Y4Pd4AlBi (P4/m)
functional: MACE-MPA-0 (machine-learned potential)
G$_{VRH}$: 23.84 GPa
Hill-averaged Young's modulus: 64.79 GPa
stiffness matrix element C11: 104.9 GPa
stiffness matrix element C12: 53.57 GPa
stiffness matrix element C13: 69.83 GPa
stiffness matrix element C33: 91.65 GPa

CsCl-type TiAu
functional: DFT (PBEsol)
total magnetic moment per atom: 0.36 μB/atom

AuSb$_2$ (Pa$\bar{3}$)
functional: r2SCAN meta-GGA
mean atomic volume: 25.5 Å³/atom
measured: volume = 24.60 Å³/atom (diffraction)

Cu3Co (Cmmm), on the lattice of Fe3Co
functional: DFT-LDA
total magnetic moment per atom: 0.33 μB/atom

cubic perovskite SrFeO$_3$ (Pm$\bar{3}$m), spin-unpolarized
functional: DFT (PBEsol)
cell length a: 3.752 Å
calculated density: 6.021 g cm⁻³
mean nearest-neighbor separation: 2.031 Å
measured: SrFeO3 (perovskite, Pm-3m): a = 3.869 Å (cubic or pseudocubic perovskite cell), density = 5.488 g/cm³ (from unit-cell volume)

Sr$_2$OBr$_2$ (Cmmm)
functional: DFT (PBE)
mean atomic volume: 27.6 Å³/atom

GdPtHgZn (F$\bar{4}$3m)
functional: DFT (PBE)
heat of formation: -0.53 eV per atom

CuPt-ordered Ga$_{0.5}$Al$_{0.5}$As, uniaxially strained by +3.6% along [0001], zero transverse strain
functional: GW (G0W0@PBE)
calculated E$_{gap}$: 1.40 eV

Li2ZrTeO6 (R3)
functional: DFT (PBEsol)
remark: doubtful
calculated E$_{gap}$: 2.85 eV
measured: band gap = 4.06 eV

rock-salt TiN (Fm-3m), +2% biaxial strain in the (001) plane
functional: GFN1-xTB (tight binding)
lowest ω$_{opt}$(Γ) (< 0 if imaginary): 237.1 cm^-1

AlMo (Cmmm)
functional: DFT (PBE)
lowest ω$_{opt}$(Γ) (< 0 if imaginary): 78.98 cm^-1

tetragonal BaO$_2$
functional: HSE06@PBE
calculated direct band gap: 3.970 eV

In3GaSe3S (P3m1), +2.25% biaxial strain in the (0001) plane
functional: PBE+D3(BJ)
mean atomic volume: 28.2 Å³/atom

zinc-blende TiC
functional: r²SCAN0
calculated E$_{gap}$: 1.97 eV

NaMgAs (P4/nmm), -1.5% equibiaxial strain in (001)
functional: PET-OMAD-S (machine-learned potential)
mean atomic volume: 22.3 Å³/atom
measured: unstrained NaMgAs (P4/nmm): volume = 23.26 Å³/atom (diffraction)

RbKTa$_2$O$_6$ (Amm2)
functional: HSE06@PBE
calculated direct band gap: 3.952 eV